## B2 CoGa (Pm-3m), +0.8% uniaxial strain along [111]
PET-MAD-S 1.6 (machine-learned potential) results
volume: 11.5 Å³/atom
observed: unstrained CoGa (Pm-3m): volume = 11.98 Å³/atom (diffraction)

## ZrSiC2 (P3m1)
DFT (PBEsol) results
volume: 13.2 Å³/atom

## CaCl2 (R-3m)
PBE+D3(BJ) results
volume: 27.3 Å³/atom
observed: CaCl2 (Pnnm): volume = 28.09 Å³/atom (diffraction)

## InAgTe2 (P-421m), (100) in-plane biaxial strain of +4.5%
DFT (PBE) results
volume: 30.8 Å³/atom
observed: unstrained InAgTe2 (I-42d): volume = 33.02 Å³/atom (diffraction)

## ordered PbHf0.5Ti0.5O3 (P4mm)
DFT (PBEsol) results
volume: 13.2 Å³/atom

## C15 ZrZn2 (Fd-3m), at 2 GPa
DFT (r2SCAN) results
volume: 16.2 Å³/atom
observed: ZrZn2 (Fd-3m) at ambient pressure: volume = 16.86 Å³/atom (diffraction)

## ZnSnO2 (P4mm)
PBE+D3(BJ) results
volume: 16.8 Å³/atom

## wurtzite InSb (P63mc)
PBEsol+D4 results
volume: 33.9 Å³/atom
observed: InSb (F-43m): volume = 33.98 Å³/atom (diffraction)